Simulation summary

In the lab, YFeO3 (Pnma) shows a volume of 11.19 Å³/atom (diffraction). DFT (PBEsol) gives orthorhombic YFeO3 (Pnma) a volume per atom of 11.0 Å³/atom.
rev-vdW-DF2 predicts that ZrAu2 (I4/mmm) has a volume per atom of 18.7 Å³/atom.
In the lab, LiCrGe2O6 (P21/c) shows a volume of 10.79 Å³/atom (295 K, diffraction). optB86b-vdW gives LiCrGe2O6 (P21/c) a volume per atom of 10.9 Å³/atom.
Experiment gives Rb3Ta2AsS11 (Cc) a volume of 25.67 Å³/atom (100 K, diffraction). vdW-DF-cx predicts that Rb3Ta2AsS11 (Cc) has a volume per atom of 25.5 Å³/atom.
DFT-LDA gives type-II clathrate Na3Si17 a volume per atom of 19.4 Å³/atom.
As measured, V6O13 (C2/m) has a volume of 11.49 Å³/atom (diffraction). DFT (PBEsol) predicts that V6O13 (C2/m) has a volume per atom of 11.2 Å³/atom.
When Ba2B6O9(OH)4 (P21) is measured, the volume is 9.86 Å³/atom (296 K, diffraction). DFT (PBEsol) gives Ba2B6O9(OH)4 (P21) a volume per atom of 9.8 Å³/atom.
As measured, KZn4(BO3)3 (P2/c) has a volume of 12.70 Å³/atom (diffraction). MS2 gives KZn4(BO3)3 (P2/c) a volume per atom of 12.7 Å³/atom.
Measurements on LiH (Fm-3m) find a volume of 8.16 Å³/atom (diffraction). optB86b-vdW gives rock-salt lithium hydride a volume per atom of 8.1 Å³/atom.
When Mg3Al2Si3O12 (Ia-3d) is measured, the volume is 9.40 Å³/atom (298 K, diffraction). DFT-LDA predicts that Mg3Al2Si3O12 garnet has a volume per atom of 9.1 Å³/atom.
When Cd4P2I3 (Pbca) is measured, the volume is 28.83 Å³/atom (diffraction). r2SCAN-L predicts that Cd4P2I3 (Pbca) has a volume per atom of 29.7 Å³/atom.
In experiments on SbAs (R-3m), the volume is 25.35 Å³/atom (diffraction). r2SCAN+rVV10 gives antimony arsenide (R3m) a volume per atom of 25.9 Å³/atom.
When Cs2AgF4 (I4/mmm) is measured, the volume is 21.27 Å³/atom (diffraction). BLYP gives Cs2AgF4 (Cmce) a volume per atom of 23.8 Å³/atom.
In the lab, SrMoO4 (I41/a) shows a volume of 14.71 Å³/atom (diffraction). PBE+U gives scheelite-type strontium molybdate(VI) (I41/a) a volume per atom of 15.2 Å³/atom.
When CaNb2O6 (Pbcn) is measured, the volume is 12.41 Å³/atom (diffraction). vdW-DF2 predicts that calcium metaniobate (Pbcn) has a volume per atom of 13.5 Å³/atom.
In experiments on Ti3O5(OH)2 (C2/m), the volume is 11.31 Å³/atom (300 K, diffraction). PBE0 gives protonated trititanate (C2/m) a volume per atom of 11.7 Å³/atom.
When TiNi3 (P63/mmc) is measured, the volume is 11.67 Å³/atom (diffraction). DFT (PBE) gives eta-TiNi3 a volume per atom of 11.8 Å³/atom.
In experiments on MgTe (P63mc), the volume is 32.42 Å³/atom (diffraction). rVV10 gives wurtzite MgTe (P63mc) a volume per atom of 34.6 Å³/atom.
optB86b-vdW gives rhombohedral CsGeCl3 (R3m) a volume per atom of 30.7 Å³/atom.
HSEsol predicts that Nb2AlC MAX phase has a volume per atom of 14.2 Å³/atom.
In experiments on NaCrSi2O6 (C2/c), the volume is 10.50 Å³/atom (297 K, diffraction). r2SCAN+U gives NaCrSi2O6 (C2/c) a volume per atom of 10.5 Å³/atom.
In the lab, BaCuB2O5 (C2) shows a volume of 13.04 Å³/atom (diffraction). DFT (PBE) predicts that BaCuB2O5 (C2) has a volume per atom of 13.7 Å³/atom.
Experimentally, HfN (Fm-3m) has a volume of 11.53 Å³/atom (diffraction). RPBE gives rock-salt hafnium(III) nitride (Fm-3m) a volume per atom of 12.0 Å³/atom.
Experimentally, Na7Co2O6 (C2/c) has a volume of 14.47 Å³/atom (diffraction). rev-vdW-DF2 gives Na7Co2O6 (C2/c) a volume per atom of 14.3 Å³/atom.
When CoNb2O6 (Pbcn) is measured, the volume is 11.32 Å³/atom (diffraction). revPBE+D3 gives columbite cobalt(II) niobate (remark: D3 may have made this false) a volume per atom of 11.3 Å³/atom.
In the lab, Rb2ZrF6 (P-3m1) shows a volume of 17.60 Å³/atom (diffraction). rVV10 gives rubidium hexafluorozirconate (P-3m1) a volume per atom of 17.2 Å³/atom.
In experiments on Sr3Ga3TaSi2O14 (P321), the volume is 13.15 Å³/atom (diffraction). r2SCAN+rVV10 gives Sr3Ga3TaSi2O14 (P321) a volume per atom of 13.0 Å³/atom.
When Cu2SnS3 (Cc) is measured, the volume is 20.06 Å³/atom (293 K, diffraction). AM05 gives monoclinic dicopper tin trisulfide a volume per atom of 19.7 Å³/atom.
Experiment gives NaYTe4O10 (P42/nbc) a volume of 16.82 Å³/atom (298 K, diffraction). rev-vdW-DF2 predicts that NaYTe4O10 (P42/nbc) has a volume per atom of 16.9 Å³/atom.
MS2 predicts that ScOs2 (P63/mmc) has a volume per atom of 16.3 Å³/atom.
In experiments on BN (F-43m), the volume is 5.91 Å³/atom (diffraction). AM05 gives BN (F-43m) a volume per atom of 5.8 Å³/atom.
When Li2SiO3 (Cmc21) is measured, the volume is 9.83 Å³/atom (298 K, diffraction). rVV10 gives Li2SiO3 (Cmc21) a volume per atom of 10.0 Å³/atom.